DFT results

PBEsol on HSE06 bands with spin–orbit coupling predicts that Sc3GaN4 (Pmmm) (under biaxial strain of +2.4% in the (010) plane) has an electron mobility at 300 K (mean over directions) of 301.1 cm²/(V s), an electron mobility at 300 K (in the strained plane, on average) of 405.2 cm²/(V s), an electron mobility at 300 K (normal to the strained plane) of 92.76 cm²/(V s), a hole mobility at 300 K (mean over directions) of 142.5 cm²/(V s), a hole mobility at 300 K (in the strained plane, on average) of 128.5 cm²/(V s) and a hole mobility at 300 K (normal to the strained plane) of 170.6 cm²/(V s).
HSE gives Ni2Ga2Sn (P-3m1) (under biaxial strain of -1.5% in the (0001) plane) a computed band gap of 0.0 eV.
TPSS predicts that GaB3N4 (P-43m) has a mean electron effective mass of 0.49 m_e.
GGA-PBEsol gives VMoN (P4/nmm) (with the lattice vectors of TaMoN) (remark: doubtful) a Drude plasma energy (along c) of 3.052 eV and a resistivity times mean free path, ρλ (along c) of 16.69 10⁻¹⁶ Ω m².
AFQMC predicts that ZnTe has a cohesive energy of 2.458 eV/atom. When it is measured, the cohesive energy is 109 kcal/mol, or 2.36 eV per atom.
HSE gives TaMoC2 (R3m) a volume of 11 Å³/atom.
GGA-PBEsol predicts that GaVO4 (Fd-3m) has a mean electron effective mass of 1.73 m_e.
GGA-PBEsol gives TaIrCo4 (F-43m) a volume of 12 Å³/atom.
GGA-PBEsol predicts that Mg3Zn4O7 (R3m) (under biaxial strain of +3% in the (0001) plane) (remark: doubtful) has a static dielectric constant of 9.
r²SCAN predicts that Ta2WN3 (Cm) has a density of states within about 0.2 eV of the Fermi level of 0.334 states/eV per atom, a Drude plasma energy (mean over directions) of 4.349 eV and a resistivity times mean free path, ρλ (mean over directions) of 12.95 10⁻¹⁶ Ω m².
DD-RSH-CAM predicts that Y4SiGe3O14 (Pm) has a computed band gap of 7.8 eV.
r2SCAN+rVV10 predicts that La2AlTe (P4/mmm) has a computed band gap of 0.0 eV.
MS0 predicts that YTiB4 (Pmmm) (1:1 superlattice) has a density of states within about 0.4 eV of the Fermi level of 0.221 states/eV per atom.
HSE predicts that cubic BaSnO3 (Pm-3m) has a computed band gap of 2.6 eV. Experimentally, it has a band gap of 2.95 eV (cubic perovskite, single crystal, optical transmission).
BEEF-vdW gives Cs2SrCaBr6 (Fm-3m) a volume of 42 Å³/atom.
HSE predicts that Ni2Au (I4/mmm) (remark: doubtful: it relaxed to a cell whose proportions differ from the given one's by over 8%) has a formation energy of 0.1 eV/atom.
GGA-PBEsol gives SiGe3C6 (Cm) a volume of 10 Å³/atom.
GGA-PBEsol predicts that CuAl3 (C2/m) has an electron-phonon coupling constant λ of 0.410 and an electrons' mean free path at 300 K of 14.23 nm.
HSE06+D3(BJ) predicts that La2CuZn (R3m) (remark: doubtful: it relaxed to a cell whose proportions differ from the given one's by over 8%) has a formation energy of -0.2 eV/atom.
GGA-PBEsol gives Ag2SnPbBr6 (Cm) (under biaxial strain of -1% in the (001) plane) a volume of 35 Å³/atom.
GGA-PBEsol gives Ba2Sr2Ag4Sb3As (Cm) (remark: doubtful: it relaxed to a cell whose proportions differ from the given one's by over 8%) a volume of 28 Å³/atom.
r2SCAN+rVV10 predicts that Cu2MnSnSSe3 (Cm) has a formation energy of -0.5 eV/atom.
r²SCAN predicts that Ba4FeCuO6 (C2/m) has a formation energy of -2.3 eV/atom.
PET-OMat-S (machine-learned potential) gives FeSc3N (Pm-3m) a shear modulus (Hill average) of 60.01 GPa, a Young's modulus (Hill average) of 148.5 GPa, an elastic constant C11 of 174.4 GPa, an elastic constant C12 of 53.86 GPa, an elastic constant C44 of 59.86 GPa and a Poisson's ratio (Hill average) of 0.237.